First-principles data

At the HSE06@PBE level, GeSiC2 (P6_3mc, #186) shows a calculated Eg of 3.23 eV.
At the DFT-r2SCAN level, Hf2ZrO6 (I4/mmm) (at 8 GPa) shows a calculated Eg of 4.14 eV.
According to HSE06@PBE, MgZn2O3 (Cmc2_1, #36) has a calculated Eg of 3.59 eV. In experiments on MgZn2O3 (alloy, P63mc), the band gap is 3.99 eV (film, optical transmission).
At the HSE06@PBE level, SiGe5N8 (I-4, #82) shows a calculated Eg of 3.41 eV.